Calculated properties

ScGaAl<sub>2</sub>O<sub>6</sub> (scandium gallium aluminum oxide) (Cm, monoclinic), neutral vacant aluminum site (site 2 of 2), 30-atom host supercell, chemical potentials taken from the elemental phases | DFT-r2SCAN (remark: doubtful: it includes the strain energy of another functional's geometry) | formation enthalpy 12.92 eV
δ-GaSe (P63mc), sheet, 3 layers | PBE+D3(BJ) | average nearest-neighbor distance ⟨d<sub>NN</sub>⟩ 2.468 angstrom | thickness excluding van der Waals radii 20.76 angstrom | mean spacing of neighbouring layers 7.966 angstrom
(001) B27 iron monoboride surface, slab thickness = 8.0 Å | SevenNet-0 (machine-learned potential) | surface energy γ 2.39 J/m2
ScGa2AlN4 (P-42m), neutral Sc-on-Al antisite, 32-atom cell | DFT-HSE06 | computed largest energy gap near the Fermi level 3.860 eV | computed electronic gap between occupied and empty levels 3.860 eV
SnSiO<sub>4</sub> (Cmmm, orthorhombic) | DFT-PBE | computed band-gap energy 2.17 eV
B1 lithium chloride | DFT-r2SCAN | V/N 16.5 Å3/atom; vs expt.: volume = 17.00 Å³/atom (diffraction)
HfZr<sub>2</sub>N<sub>3</sub> (hafnium zirconium nitride) (P-3m1, trigonal) | DFT-PBEsol | V/N 11.6 Å3/atom
Bi<sub>4</sub>Se<sub>4</sub>I<sub>3</sub>Br (Pm, monoclinic) | DFT-r2SCAN (remark: doubtful: the cell and its end members may not have kept one structure) | mixing energy relative to BiSeI and BiSeBr in the Pnma structure 2.729 meV atom⁻¹